| compound | symmetry | system | theory | result | observed |
|---|---|---|---|---|---|
| rhombohedral InScO₃ | R3c, rhombohedral | - | MACE-MPA-0+D3(BJ) (machine-learned potential) | elastic stiffness coefficient c44 74.12 GPa | - |
| tetragonal CuAgCl₂ | P4/mmm, tetragonal | - | DFT-PBEsol | elastic stiffness coefficient c44 5.92 GPa; isotropic Poisson ratio (VRH) 0.439; aggregate compressional wave velocity VP 3.671 km/s; transverse acoustic velocity vT in polycrystalline form 1.210 km/s; Debye characteristic temperature from elastic data 155.8 K | - |
| BaCdSn2O6 | R3 | - | MACE-MPA-0 (machine-learned potential) | elastic stiffness coefficient c44 24.23 GPa; isotropic Poisson ratio (VRH) 0.331; aggregate compressional wave velocity VP 4.744 km/s; transverse acoustic velocity vT in polycrystalline form 2.387 km/s; Debye characteristic temperature from elastic data 323.0 K | - |
| wurtzite beryllium telluride | - | - | SevenNet-0 (machine-learned potential) | elastic stiffness coefficient c44 15.17 GPa | - |
| GaAlSb2 | P3m1 | - | PET-MAD-S 1.6 (machine-learned potential) | elastic stiffness coefficient c44 24.38 GPa; isotropic Poisson ratio (VRH) 0.256; empirical-model Hv 4.442 GPa; aggregate compressional wave velocity VP 4.308 km/s; transverse acoustic velocity vT in polycrystalline form 2.467 km/s; Debye characteristic temperature from elastic data 264.9 K | Al0.5Ga0.5Sb (alloy, F-43m): Knoop hardness = 335 kgf/mm² (polycrystal) |
| hexagonal WMoRh₆ | P6̄m2, hexagonal | - | MACE-MPA-0 (machine-learned potential) | elastic stiffness coefficient c44 123.4 GPa; isotropic Poisson ratio (VRH) 0.295; aggregate compressional wave velocity VP 6.293 km/s; transverse acoustic velocity vT in polycrystalline form 3.395 km/s; Debye characteristic temperature from elastic data 464.5 K | - |
| Zn2SeTe | R3m | - | PET-MAD-S 1.6+D3(BJ) (machine-learned potential) | elastic stiffness coefficient c44 23.63 GPa; isotropic Poisson ratio (VRH) 0.294; aggregate compressional wave velocity VP 4.033 km/s; transverse acoustic velocity vT in polycrystalline form 2.178 km/s; Debye characteristic temperature from elastic data 247.2 K | - |
| tetragonal YSi₂NbO₈ | I4̄m2, tetragonal | - | MACE-MPA-0 (machine-learned potential) | elastic stiffness coefficient c44 68.79 GPa; isotropic Poisson ratio (VRH) 0.322; aggregate compressional wave velocity VP 8.014 km/s; transverse acoustic velocity vT in polycrystalline form 4.110 km/s; Debye characteristic temperature from elastic data 606.6 K | - |
| trigonal SnSi₂ | P3̄m1, trigonal | at the lattice parameters of GeSi₂ | PET-OMAD-S (machine-learned potential) | elastic stiffness coefficient c44 24.24 GPa | - |
| trigonal WMoN₂ | P3m1, trigonal | - | PET-OMAD-S (machine-learned potential) | elastic stiffness coefficient c44 213.8 GPa; isotropic Poisson ratio (VRH) 0.275; aggregate compressional wave velocity VP 6.881 km/s; transverse acoustic velocity vT in polycrystalline form 3.831 km/s; Debye characteristic temperature from elastic data 590.9 K | - |
| trigonal Cd₂HgTe₃ | P3m1, trigonal | - | DFT-PBE | elastic stiffness coefficient c44 9.70 GPa; isotropic Poisson ratio (VRH) 0.347; aggregate compressional wave velocity VP 2.850 km/s; transverse acoustic velocity vT in polycrystalline form 1.380 km/s; Debye characteristic temperature from elastic data 139.7 K | - |
| B2 CoAl | Pm-3m | - | DFT-PBEsol | elastic stiffness coefficient c44 154.8 GPa; orientationally averaged unscreened plasma frequency 4.015 eV; (ρλ)_avg over directions 17.12 10⁻¹⁶ Ω m²; isotropic Poisson ratio (VRH) 0.246; aggregate compressional wave velocity VP 7.476 km/s; transverse acoustic velocity vT in polycrystalline form 4.341 km/s | - |
| trigonal Ge₃S₂Se | P3̄m1, trigonal | - | DFT-PBEsol | elastic stiffness coefficient c44 74.46 GPa; isotropic Poisson ratio (VRH) 0.204; aggregate compressional wave velocity VP 5.277 km/s; transverse acoustic velocity vT in polycrystalline form 3.217 km/s; Debye characteristic temperature from elastic data 391.2 K | - |
| tetragonal ErBi₂O₄Cl | P4/mmm, tetragonal | - | MACE-MPA-0 (machine-learned potential) | elastic stiffness coefficient c44 13.43 GPa; isotropic Poisson ratio (VRH) 0.306; aggregate compressional wave velocity VP 3.642 km/s; transverse acoustic velocity vT in polycrystalline form 1.924 km/s; Debye characteristic temperature from elastic data 248.6 K | - |
| Ga3P2Sb | I-4m2 | on the lattice of Ga3As2Sb | DFT-PBEsol | elastic stiffness coefficient c44 46.11 GPa; isotropic Poisson ratio (VRH) 0.175; aggregate compressional wave velocity VP 4.713 km/s; transverse acoustic velocity vT in polycrystalline form 2.959 km/s; Debye characteristic temperature from elastic data 333.4 K | - |
| rhombohedral Ta₄VC₅ | R3̄m, rhombohedral | - | PET-OMat-S (machine-learned potential) | elastic stiffness coefficient c44 213.9 GPa; isotropic Poisson ratio (VRH) 0.252; aggregate compressional wave velocity VP 6.561 km/s; transverse acoustic velocity vT in polycrystalline form 3.779 km/s; Debye characteristic temperature from elastic data 565.0 K | - |
| Ni3Pd | R-3m | - | MACE-MPA-0 (machine-learned potential) | elastic stiffness coefficient c44 79.53 GPa; isotropic Poisson ratio (VRH) 0.312; aggregate compressional wave velocity VP 5.737 km/s; transverse acoustic velocity vT in polycrystalline form 2.999 km/s; Debye characteristic temperature from elastic data 433.6 K | - |
| cubic rhenium | Fm3̄m, cubic | - | rSCAN | elastic stiffness coefficient c44 219.9 GPa; isotropic Poisson ratio (VRH) 0.297; aggregate compressional wave velocity VP 5.530 km/s; transverse acoustic velocity vT in polycrystalline form 2.970 km/s; Debye characteristic temperature from elastic data 402.8 K | Re (P63/mmc): Poisson's ratio = 0.293, longitudinal speed of sound = 5.3 km/s, transverse speed of sound = 2.89 km/s (polycrystal), Debye temperature = 430 K (compiled low-temperature limit) |
| TiVO4 | P-421m | - | MACE-MPA-0 (machine-learned potential) | elastic stiffness coefficient c44 86.89 GPa | - |
| rhombohedral ScBiFe₂O₆ | R3, rhombohedral | - | CHGNet 0.3.0 (machine-learned potential) | elastic stiffness coefficient c44 41.22 GPa; isotropic Poisson ratio (VRH) 0.332; aggregate compressional wave velocity VP 5.013 km/s; transverse acoustic velocity vT in polycrystalline form 2.516 km/s; Debye characteristic temperature from elastic data 365.5 K | - |
| trigonal MgCd₂Hg₃Se₆ | P3m1, trigonal | - | SevenNet-l3i5 (machine-learned potential) | elastic stiffness coefficient c44 11.64 GPa; isotropic Poisson ratio (VRH) 0.359; aggregate compressional wave velocity VP 3.167 km/s; transverse acoustic velocity vT in polycrystalline form 1.486 km/s; Debye characteristic temperature from elastic data 160.4 K | - |
| rhombohedral Ge₅S₂Se₂Te | R3̄m, rhombohedral | - | PET-OMat-S (machine-learned potential) | elastic stiffness coefficient c44 39.92 GPa | - |
| wurtzite ZnSe | P63mc | - | PET-OMAD-S (machine-learned potential) | elastic stiffness coefficient c44 24.68 GPa | - |
| trigonal MnFeNi | P3m1, trigonal | - | SevenNet-0 (machine-learned potential) | elastic stiffness coefficient c44 83.09 GPa; isotropic Poisson ratio (VRH) 0.335; aggregate compressional wave velocity VP 7.046 km/s; transverse acoustic velocity vT in polycrystalline form 3.514 km/s; Debye characteristic temperature from elastic data 533.5 K | - |
| Ni6BPb2 | P-62m | - | MACE-MPA-0 (machine-learned potential) | elastic stiffness coefficient c44 23.61 GPa; isotropic Poisson ratio (VRH) 0.460 | - |
| palladium | - | - | DFT (LDA) | elastic stiffness coefficient c44 80.95 GPa | C44 = 71.7 GPa (at room temperature, on a single crystal) |
| hexagonal InGaSe₃ | P6₃/mmc, hexagonal | - | MACE-MPA-0 (machine-learned potential) | elastic stiffness coefficient c44 19.32 GPa | - |
| hexagonal Pt₆GeSi₂ | P6̄, hexagonal | - | PET-OMat-S (machine-learned potential) | elastic stiffness coefficient c44 63.36 GPa; isotropic Poisson ratio (VRH) 0.405; aggregate compressional wave velocity VP 3.938 km/s; transverse acoustic velocity vT in polycrystalline form 1.575 km/s; Debye characteristic temperature from elastic data 214.4 K | - |
| hexagonal In₂SeS | P6̄m2, hexagonal | - | MACE-MPA-0+D3(BJ) (machine-learned potential) | elastic stiffness coefficient c44 14.27 GPa | - |
| tetragonal RuCoSn₈ | I4̄c2, tetragonal | - | SevenNet-0 (machine-learned potential) | elastic stiffness coefficient c44 9.56 GPa; isotropic Poisson ratio (VRH) 0.405; aggregate compressional wave velocity VP 3.227 km/s; transverse acoustic velocity vT in polycrystalline form 1.291 km/s; Debye characteristic temperature from elastic data 152.8 K | - |
| tetragonal Sc₂BAlN₄ | P4/mmm, tetragonal | - | DFT-PBEsol | elastic stiffness coefficient c44 166.4 GPa; isotropic Poisson ratio (VRH) 0.207; aggregate compressional wave velocity VP 10.09 km/s; transverse acoustic velocity vT in polycrystalline form 6.131 km/s; Debye characteristic temperature from elastic data 950.3 K | - |
| trigonal CdZnSSe | P3m1, trigonal | - | Stillinger-Weber (force field) | elastic stiffness coefficient c44 34.41 GPa; isotropic Poisson ratio (VRH) 0.266; aggregate compressional wave velocity VP 4.838 km/s; transverse acoustic velocity vT in polycrystalline form 2.734 km/s; Debye characteristic temperature from elastic data 314.6 K | - |